{"formula": "chromium silicide CrSi", "sg": "P2₁3", "case": "(001)-oriented surface, 4.5 Å film", "xc": "PBEsol", "remark": "doubtful", "surface energy σ [J/m²]": 2.13}
{"formula": "ordered Sn₀.₅Ge₀.₅Bi₂Te₄", "sg": "C2/m", "case": "nanosheet, 2 layers", "xc": "LDA", "energy of cleavage [J/m²]": 0.34}
{"formula": "barium titanium lead oxide Ba₂TiPbO₆", "sg": "P4mm", "case": "neutral Ti self-interstitial (Tiᵢ), 30-atom cell, from the pure elements", "xc": "PBE", "formation energy E_f [eV]": -2.63}
{"formula": "ordered TaMoAs₀.₅P₁.₅", "sg": "Cm", "case": "neutral Ta vacancy (V_Ta) (site 1 of 2), 24-atom cell, from the pure elements", "xc": "r2SCAN", "formation energy E_f [eV]": 2.72}
{"formula": "scandium aluminum oxide Sc₃AlO₆", "sg": "R3", "xc": "PBEsol", "Voigt–Reuss–Hill shear modulus [GPa]": 92.23, "Hill Young's modulus EH [GPa]": 238.8, "highest Gamma-point phonon wavenumber of the calculated cell [1/cm]": 660.5, "enthalpy of mixing ΔH_mix from the R3̄c end members Sc₂O₃ and Al₂O₃ [meV atom⁻¹]": 34.57, "Poisson's ratio (Hill)": 0.294, "polycrystalline longitudinal sound velocity [km/s]": 8.890}
{"formula": "CaTiB₄C₄", "sg": "P4/m", "case": "neutral B-on-C antisite (B_C), 40-atom cell, from the pure elements", "xc": "PET-MAD-S 1.6 (machine-learned potential)", "formation energy E_f [eV]": 0.72}
{"formula": "B₂PAs", "sg": "P4̄m2", "case": "neutral H in an interstitial position (Hᵢ), 32-atom cell", "xc": "LDA", "remark": "doubtful: the moment doesn't fit the electron count, so bands are partly filled on this k-mesh", "net μ_spin per cell [Bohr magnetons]": 0.892, "highest spin moment of any atom [Bohr magnetons]": 0.412}
{"formula": "intermetallic HfRe₂", "sg": "P6₃/mmc", "case": "neutral Hf-on-Re antisite (Hf_Re) (site 2 of 2), 36-atom cell, Re-rich", "xc": "PET-OMat-S (machine-learned potential)", "formation energy E_f [eV]": 1.85}
{"formula": "SnBiSbTe₄", "sg": "R3̄m", "xc": "LDA", "remark": "doubtful: it includes the strain energy of another functional's geometry", "ΔHf [eV per atom]": -0.20}
{"formula": "magnesium iron fluoride MgFeF₄", "sg": "Cmmm", "case": "(100)-oriented surface, 10.0 Å film", "xc": "PET-OMat-S (machine-learned potential)", "surface energy σ [J/m²]": 0.58}
{"formula": "ordered WS₁.₅Se₀.₅", "sg": "P3m1", "xc": "rev-vdW-DF2", "cell length a [angstrom]": 3.202, "unit-cell edge length c [angstrom]": 12.58}
{"formula": "cesium manganese iodide CsMnI₃", "sg": "P6₃/mmc", "xc": "r2SCAN", "highest spin moment of any atom [Bohr magnetons]": 4.461, "experiment": "ordered moment 3.7 μB (for Mn, at a low temperature, by neutron scattering)"}
{"formula": "ordered Cd₀.₅Zn₀.₅PS₃", "sg": "C2", "case": "nanosheet, 2 layers", "xc": "PBE+D3(BJ)", "energy of cleavage [J/m²]": 0.31}
{"formula": "ordered Ge₀.₅Si₀.₅O₂", "sg": "I4₁md", "xc": "SevenNet-l3i5 (machine-learned potential)", "ΔHf [eV per atom]": -2.09}
{"formula": "CaCd3", "case": "(111) film, about 13 Å thick, with Y for the outermost Ca", "xc": "revPBE", "remark": "doubtful", "mean density of states in a window of roughly ±0.2 eV centred on EF [states/eV per atom]": 0.621}
{"formula": "ThB6", "sg": "Pm-3m", "xc": "PBEsol", "mean density of states in a window of roughly ±0.4 eV centred on EF [states/eV per atom]": 0.251}
{"formula": "thortveitite-type In₂Ge₂O₇", "sg": "C2/m", "case": "(110)-oriented surface, 10.6 Å film", "xc": "HSE06", "E_vac − E_VBM [eV]": 8.62}
{"formula": "yttrium chloride YCl", "sg": "R3̄m", "case": "nanosheet, 1 layer", "xc": "LDA", "remark": "doubtful: it includes the strain energy of another functional's geometry", "ΔHf [eV per atom]": -1.60}
{"formula": "GaSe", "case": "neutral Ga vacancy in a sheet, 36-atom cell", "xc": "PBE", "theoretical max. energy gap near EF [eV]": 0.860, "theoretical electronic gap between occupied and empty levels [eV]": 0.000}
{"formula": "Pb₇S₆Se", "sg": "C2/m", "case": "(110)-oriented surface, 8.3 Å film", "xc": "HSE06@PBE", "E_vac − E_VBM [eV]": 5.13}
{"formula": "rock-salt NbC", "sg": "Fm-3m", "case": "(001) surface, 9.0 Å film", "xc": "PBE", "average nearest-neighbor distance ⟨dNN⟩ [angstrom]": 2.142, "slab thickness d between the centres of the outermost atoms [angstrom]": 6.779, "min. internuclear distance [angstrom]": 2.049}
{"formula": "ordered Si₁.₅Ge₀.₅C", "sg": "I4̄m2", "case": "(100)-oriented surface, 4.9 Å film", "xc": "PBE", "mean density of states in a window of roughly ±0.2 eV centred on EF [states/eV per atom]": 0.339}
{"formula": "ordered Hf₀.₇₅Zr₀.₂₅Se₂", "sg": "P3̄m1", "case": "neutral Hf vacancy (V_Hf) (site 1 of 2), 36-atom cell", "xc": "PBE+D3(BJ)", "remark": "doubtful: the moment doesn't fit the electron count, so bands are partly filled on this k-mesh", "net μ_spin per cell [Bohr magnetons]": 1.72, "highest spin moment of any atom [Bohr magnetons]": 0.175}
{"formula": "Ni2AgTe4", "sg": "Fd-3m", "xc": "PBE", "mean density of states in a window of roughly ±0.4 eV centred on EF [states/eV per atom]": 0.619}